Calculated properties

| Compound | Symmetry | Case | Method | Computed band gap [eV] | measured |
|---|---|---|---|---|---|
| MoNb<sub>7</sub> | P4/mmm | biaxial ε<sub>∥</sub> = -0.75%, (110) plane | HSE06 | 0.00 | - |
| Rh2Pd3 | R-3m | at 8 GPa | r²SCAN | 0.00 | - |
| Cl | Cmce | under 6 GPa | RS-DDH | 4.43 | - |
| ordered In<sub>0.25</sub>Ga<sub>0.75</sub>TlSe<sub>2</sub> | P3m1 | - | HSE06+D3(BJ) | 0.49 | - |
| Cu<sub>6</sub>GeSc<sub>2</sub> | C2/m | under 9 GPa | TASK | 0.00 | - |
| cubic perovskite BaNbO<sub>3</sub> | - | under 12 GPa | PBEsol | 0.00 | - |
| Au<sub>5</sub>Rh<sub>3</sub> | I-4m2 | - | PBEsol | 0.00 | - |
| C<sub>18</sub>H<sub>10</sub>Cl<sub>2</sub>O<sub>2</sub>S<sub>2</sub> | P-1 | under 4 GPa | DD-RSH-CAM | 2.61 | C18H10Cl2O2S2 (P-1) at ambient pressure: optical gap 2.08 eV (295 K, optical spectroscopy) |
| C18H10Cl2Bi2 | P21/c | - | LDA | 2.63 | - |
| C<sub>2</sub>Sc<sub>3</sub> | R-3m | - | LDA | 0.00 | - |
| Cd<sub>6</sub>S<sub>2</sub>Se<sub>3</sub>Te | Cm | (001) biaxial strain, ε<sub>∥</sub> = +1.6%, ε<sub>⊥</sub> = 0 | PBE0-1/3 | 2.40 | - |
| ordered Al<sub>0.625</sub>Ga<sub>0.375</sub>Sb<sub>0.5</sub>As<sub>0.5</sub> | Cm | - | HSE06 | 0.70 | - |
| Co<sub>7</sub>Pt<sub>2</sub>Y<sub>3</sub> | R-3m | - | LDA | 0.00 | - |
| Fe13Ge3 | Pm-3m | +1.5% uniaxial strain along [111] | HSE06 | 0.00 | - |
| scheelite-type O<sub>4</sub>VY | I4<sub>1</sub>/a | - | RS-DDH | 4.83 | O4VY (zircon, I41/amd): band gap 3.8 eV (single crystal, optical absorption and reflectance) |
| CoPd<sub>4</sub>RuSi<sub>3</sub> | Amm2 | - | HISS | 0.00 | - |
| CdPbSTe | R3m | biaxial ε<sub>∥</sub> = -1.5%, (0001) plane | HSE06 | 0.54 | - |
| ordered Mg<sub>0.25</sub>Hg<sub>0.5</sub>Zn<sub>0.25</sub>O | Pmm2 | - | HSE06+D3(BJ) | 0.00 | - |
| Au<sub>2</sub>InSb | P4/mmm | +1% uniaxial deformation along [100] | HSEsol | 0.00 | - |
| Ru2CoAgAl6 | Amm2 | at 15 GPa | AM05 | 0.00 | - |
| triclinic C₆H₁₂AgN₂O₈ | #2 | under biaxial strain of -2.4% in the (001) plane | r2SCAN+D3(BJ)-ATM | 0.00 | - |
| rutile MgF2 | P42/mnm | +1% biaxial strain in the (110) plane | QSGW | 13.65 | unstrained MgF2 (P42/mnm): band gap 12.0 eV |
| Co3Ni4 | I4/mmm | +2.4% uniaxial strain along [001] | PBEsol | 0.00 | - |
| Br<sub>3</sub>ClI<sub>2</sub>Rb<sub>2</sub>W | Fmm2 | -0.5% uniaxial deformation along [100] | r2SCAN+SOC | 0.00 | - |